Task: estimate the DFT-r2SCAN result for In3Ir2Pd (P4/mmm).
Answer: volume 17.0 Å³/atom

Q: What does DFT (LDA) give for Au3InSc4 (R-3m) (+2% biaxial strain in the (10-10) plane)?
A: The volume is 19.1 Å³/atom.

Task: estimate the rVV10 result for C2F6S (P21/m).
Answer: volume 13.6 Å³/atom

As measured, unstrained ZnAs (Pbca) has a volume of 19.49 Å³/atom (300 K, diffraction).
Task: estimate the PET-MAD-S 1.6 (machine-learned potential) result for orthorhombic zinc monoarsenide (-2.4% uniaxial strain along [010]).
Answer: volume 19.2 Å³/atom

Q: What does DFT-PBEsol give for CdGePSb (I212121)?
A: The volume is 26.2 Å³/atom.

Q: What does mBEEF give for SeTeZn2 (P-4m2)?
A: The volume is 26.1 Å³/atom.

Q: What does rev-vdW-DF2 give for Ba2SrTe3 (P-3m1)?
A: The volume is 41.2 Å³/atom.

Q: What does DFT-r2SCAN give for CuNb2Sb3 (P-4m2) (+1.5% uniaxial strain along [001])?
A: The volume is 20.0 Å³/atom.